Calculated properties

Crystal & Space group & Method & Result & measured \\
\hline
yttrium gallium nitride (YGa$_2$N$_3$) & #8 & PET-OMAD-S (machine-learned potential) & atomic volume 13.4 A^3/atom & - \\
TiZrS4 & P-3m1 & r2SCAN+D3(BJ) & atomic volume 20.9 A^3/atom & - \\
Fe3Co10Pt & P3m1 & SevenNet-l3i5 (machine-learned potential) & E$_f$ 0.08 eV/atom & - \\
hcp Pt & P63/mmc & MEAM (force field) & atomic volume 15.0 A^3/atom & Pt (Fm-3m): volume = 15.08 Å³/atom (diffraction) \\